HfZrAu2 (space group P4mm)
functional: r²SCAN
lowest ω<sub>opt</sub>(Γ) (< 0 if imaginary): 91.43 cm⁻¹

GaCuSe<sub>2</sub> (space group I-42m)
functional: r²SCAN
average electronic part of the relative permittivity: 6.986
zero-frequency electronic refractive index (directional average): 2.643
experiment: GaCuSe2 (I-42d): electronic permittivity = 7.3 (298 K, from refractive index squared), refractive index = 2.74 (single crystal, at 2480 nm, at 0.5 eV)

Ti<sub>3</sub>CN<sub>2</sub> (space group Cm)
functional: r²SCAN
avg. NN distance at the Ti site (6 neighbors): 2.164 Å

Sn3Ge2Si3 (space group P3m1)
functional: GGA-PBEsol
volume per atom: 25.7 Å³/atom

InCd<sub>2</sub>AuSe<sub>4</sub> (space group Cm)
functional: PET-OMat-S (machine-learned potential)
E<sub>form</sub>: -0.46 eV/atom

NiAs-type MgTe, (11-20) in-plane biaxial strain of -3%
functional: AM05
remark: without LO-TO splitting
highest phonon wavenumber at q = 0 (without LO–TO splitting): 322 cm⁻¹

Pt<sub>2</sub>Ta (space group Immm), at p = 6 GPa
functional: r²SCAN
lattice parameter a: 2.810 Å
length of lattice vector b: 3.900 Å
unit-cell parameter c: 8.470 Å
density: 20.43 g/cm3
average nearest-neighbor distance: 2.775 Å
distance from tantalum to the closest atom in its first coordination shell: 2.775 Å

WSn<sub>3</sub>S<sub>6</sub>Se<sub>2</sub> (space group P3m1)
functional: LDA
average DOS within approximately ±0.4 eV of the Fermi level: 0.184 states/eV per atom

9R-RuBaO<sub>3</sub>
functional: HSE06
volume per atom: 13.5 Å³/atom
experiment: volume = 13.78 Å³/atom (diffraction)

GaAlCu<sub>2</sub>Se<sub>2</sub>Te<sub>2</sub> (space group C2)
functional: LDA
remark: doubtful: it includes the strain energy of another functional's geometry
formation energy referenced to the I212121 phases of CuAlSeTe and CuGaSeTe: 0.796 meV atom⁻¹

GaInAg<sub>2</sub>O<sub>4</sub> (space group Pmma)
functional: r²SCAN
m<sub>h</sub>* (harmonic average over directions): 0.885 mₑ

FePd2Al3 (space group P-3m1)
functional: HISS
remark: not the ground state; doubtful
highest Γ-point phonon frequency of the simulation cell: 304.7 cm⁻¹
formation energy referenced to the Pm-3m phases of FeAl and PdAl: -53.42 meV atom⁻¹